Compound & Symmetry & System & Method & Remark & Result & observed \\
\hline
Hf4ZrS5Se5 & Cm & sheet, 1 layer & HSE06+D3 & - & computed band gap E$_{g}$ 1.51 eV & - \\
MgZnSe$_{2}$ (110) surface & I$\bar{4}$2d, no. 122 & 8.2 Å film & HSE06 hybrid DFT & - & electron affinity (EA) 3.29 eV & - \\
n = 2 Ruddlesden–Popper Sr$_{3}$Ti$_{2}$O$_{7}$ & - & As incorporated on the O sublattice (site 2 of 3), 1 in 14 & r2SCAN meta-GGA & - & a-axis lattice constant 3.893 Å; c lattice constant 24.74 Å; average distance from the dopant site to its nearest neighbor 3.111 Å; relative variation of the volume per atom 20.46 % & - \\
Y$_{2}$NiN$_{2}$ & I4/mmm, no. 139 & Co incorporated on the Ni sublattice, 1 in 5 & r2SCAN meta-GGA & - & ΔE$_{sub}$ 0.36 eV & - \\
MoGaO4 & I41md & (110) surface, 4.6 Å film & HSE06 hybrid DFT & - & max. atomic spin moment m$_{s}$ 0.532 Bohr magnetons & - \\
Co$_{3}$Ga & Fm$\bar{3}$m, no. 225 & Ni incorporated on the Co sublattice (next to 8 Co), 1 in 24 & GAM & doubtful: it includes the strain energy of another functional's geometry & ΔE$_{sub}$ 0.03 eV & - \\
Ga7P4As3 & Cm & - & HSE06 hybrid DFT & - & computed largest gap near E$_{F}$ 2.039 eV; computed energy of the lowest unoccupied state relative to the highest occupied state 2.039 eV & - \\
GaAl$_{5}$As$_{3}$Sb$_{3}$ & Pm, no. 6 & - & HSE06 hybrid DFT & - & computed largest gap near E$_{F}$ 1.451 eV; computed energy of the lowest unoccupied state relative to the highest occupied state 1.451 eV & - \\
wolframite-type MgMoO4 & P2/c & Pd substituting for Mg, 1 in 4 & LAK & doubtful: it includes the strain energy of another functional's geometry & ΔE$_{sub}$ 5.78 eV & - \\
Hf$_{6}$C$_{5}$ & R$\bar{3}$m, no. 166 & Nb incorporated on the Hf sublattice (site 2 of 3), 1 in 18 & HISS & - & DOS within ~0.4 eV of E$_{F}$ 0.318 states/eV per atom & - \\
InAl$_{3}$P$_{4}$ & Cm, no. 8 & neutral In interstitial, 48-atom cell & r2SCAN meta-GGA & - & maximum host-atom displacement 0.158 Å & - \\
Mg$_{2}$YCu$_{2}$Ge$_{2}$ (11$\bar{2}$0) surface & R$\bar{3}$m, no. 166 & 6.3 Å film & DFT-LDA & doubtful: the cells may differ in a second way, such as a distortion that only some of them made, so their differences needn't come from the stated change & DOS within ~0.2 eV of E$_{F}$ 0.497 states/eV per atom & - \\
HfZr5B3N2 & Cm & - & PET-OMat-S (machine-learned potential) & - & formation energy -0.99 eV/atom & - \\
ε-elemental iron & - & Nb substitutional, 1 in 36 & r2SCAN+rVV10 & - & DOS within ~0.4 eV of E$_{F}$ 0.978 states/eV per atom; DOS spin polarization near E$_{F}$ -68.00 %; total spin moment m$_{s}$ of the cell 94.69 Bohr magnetons; max. atomic spin moment m$_{s}$ 2.902 Bohr magnetons & - \\
calcium tin oxide (CaSnO$_{3}$) & R$\bar{3}$, no. 148 & (11$\bar{2}$0) facet, 11.0 Å film & r2SCAN+rVV10 & - & E$_{vac}$ − E$_{VBM}$ 6.57 eV & CaSnO3 (Pnma): ionisation energy 8.207 eV (film, 17 nm, in situ UPS) \\
Na2Te3Mo3O16 & C2 & neutral Na interstitial, 24-atom cell & r2SCAN meta-GGA & doubtful: the cell isn't fully relaxed & total spin moment m$_{s}$ of the cell 1 Bohr magnetons; max. atomic spin moment m$_{s}$ 0.264 Bohr magnetons & - \\
Mg$_{5}$ZnGa$_{4}$ (110) surface & P4/mmm, no. 123 & 4.7 Å film & DFT-LDA & doubtful: it includes the strain energy of another functional's geometry & surface energy γ 0.87 J m-2 & - \\
PdCuZnAl & - & thin film exposing the (110) face, about 11 Å thick, with Ga for the outermost Al & BEEF-vdW & - & work function Φ 4.88 eV & - \\
ZrRuI6 & P31m & Ti substituting for Zr, 1 in 6 & PET-OMat-S (machine-learned potential) & doubtful: it includes the strain energy of another functional's geometry & ΔE$_{sub}$ 0.94 eV & - \\
Pd5AuInSb & Amm2 & - & GGA-PBEsol & - & formation energy -0.39 eV/atom & - \\
Ca$_{2}$Pd$_{2}$Au$_{3}$ (001) surface & C2/m, no. 12 & 19.2 Å film & HSE06 hybrid DFT & - & DOS within ~0.2 eV of E$_{F}$ 0.259 states/eV per atom & - \\
B$_{8}$N$_{3}$P$_{4}$As & Pmm2, no. 25 & Ge incorporated on the B sublattice (site 1 of 6), 1 in 32 & r2SCAN+rVV10 & doubtful & computed largest gap near E$_{F}$ 0.344 eV & - \\
CaScHf2N4 & Imma & neutral Hf-on-Sc antisite, 32-atom cell & r2SCAN meta-GGA & - & DOS within ~0.4 eV of E$_{F}$ 0.183 states/eV per atom & - \\
Ca$_{2}$LaInSe$_{2}$S$_{2}$ & P2/m, no. 10 & - & rVV10 & doubtful: it includes the strain energy of another functional's geometry & formation energy -1.78 eV/atom & - \\